Within N12, LaRh [P2₁/m] is found to have a near-Fermi-level density of states (DOS, window half-width ≈ 0.4 eV) of 0.536 states/eV per atom.
B₃AlAsSb₃ [P3m1] was studied in GGA-PBEsol, where its K0 equals 86 GPa.
Within DFT-LDA, TaNbC [Cm] is found to have a near-Fermi-level density of states (DOS, window half-width ≈ 0.4 eV) of 0.446 states/eV per atom.
Within GGA-PBEsol, CaPt₃P [P4mm] is found to have a softest optical mode frequency at q = 0 (negative if unstable) of 82.88 1/cm, a 300 K lattice-scattering resistivity in the basal plane of 33.43 μΩ-cm, a phonon-limited resistivity along the c axis at room temperature of 15.26 μΩ-cm, an electron-phonon coupling strength λ of 0.617 and an electron mean free path at room temperature of 6.295 nm.
Na₆OSe₂ [P3̄m1] was studied in GGA-PBEsol, where its directionally averaged hole effective mass (harmonic mean) equals 0.601 m_0, its G_Hill equals 19.62 GPa, its Young's modulus (Voigt–Reuss–Hill average) equals 48.49 GPa, its C11 equals 55.38 GPa and its C12 equals 15.45 GPa.
Within B3LYP, 2H-WS2 [P63/mmc] (-1.5% uniaxial strain along [1-100]) is found to have a calculated electronic band gap of 2.07 eV. Experimentally, unstrained WS2 (P63/mmc) has a band gap of 1.4 eV (bulk, indirect).
tetradymite-type Bi₂Te₂Se [R3̄m] (under uniaxial strain of -3% in the [11̄00] direction) was studied in r2SCAN+D3(BJ) (remark: without LO-TO splitting), where its highest optical phonon frequency at Γ equals 158 1/cm. In the lab, unstrained Bi2Te2Se (R-3m) shows a highest zone-centre phonon of 157.7 cm⁻¹ (8 K, Raman scattering).
Within PET-OMat-S (machine-learned potential), ordered Cs₀.₂₅Rb₀.₅K₀.₂₅H [P4/mmm] ((001) biaxial strain, ε = -4.5%) (remark: without LO-TO splitting) is found to have a highest optical phonon frequency at Γ of 722 1/cm.